[GGA-PBEsol] Mn4Pd4Ge [I4/mmm], on the lattice of Ag4Pd4Ge: lowest zone-centre optic mode frequency (negative when imaginary) = 84.91 cm^-1
[PET-OMAD-S (machine-learned potential)] Ir2Au5 [C2/m]: bulk modulus = 203 GPa
[LDA] Co4MnSc [F-43m]: net magnetic moment μ = 1.47 Bohr magnetons per atom
[r²SCAN] SnZnLi2Se2Te2 [C2]: E_f = -0.79 eV per atom
[PET-OMAD-S (machine-learned potential)] rock-salt calcium oxide [Fm-3m], biaxial ε∥ = -3%, (111) plane: energy difference ΔE with respect to the unstrained lattice = 18.75 meV/atom, mean biaxial stress (tension positive) = -7.725 GPa
[GGA-PBEsol] Cu4MgP2 [P42/mnm], biaxial ε∥ = -0.8%, (001) plane: lowest zone-centre optic mode frequency (negative when imaginary) = 84.65 cm^-1
[r²SCAN] Zn3MgS2Te2 [Amm2]: cell volume per atom = 24.8 Å³/atom
[PET-OMAD-S (machine-learned potential)] Al4PAs2Sb [R3m], at 1.5 GPa: cell volume per atom = 23.1 Å³/atom
[r²SCAN] BiSc6As2Se3 [C2/m] (remark: without LO-TO splitting): top zone-centre optical mode = 289 cm^-1
[GGA-PBEsol] Ta7Zr [P4/mmm]: cell volume per atom = 18.1 Å³/atom
[rVV10] W4Se5Te3 [P3m1] (remark: without LO-TO splitting): top zone-centre optical mode = 280 cm^-1
[HSE03] niobium monoxide [Pm-3m]: computed Eg = 0.00 eV [measured: band gap = 0 eV (a metal, no gap)]
[r²SCAN] Sc2TeSe3 [P1], -4.5% biaxial strain in the (010) plane, other dimensions held: computed smallest direct gap = 0.505 eV
[HSE] TiGeSi [Imm2]: near-Fermi-level density of states (DOS, window half-width ≈ 0.2 eV) = 0.348 states/eV per atom, mean carrier speed at the Fermi energy = 7.892 10⁵ m/s
[GW (G0W0@r²SCAN)] YRbF4 [P4/mmm]: computed smallest direct gap = 9.989 eV
[MEAM (force field)] Pt7Ni2 [P-31m], +2.4% biaxial strain in the (11-20) plane (remark: without LO-TO splitting): top zone-centre optical mode = 179 cm^-1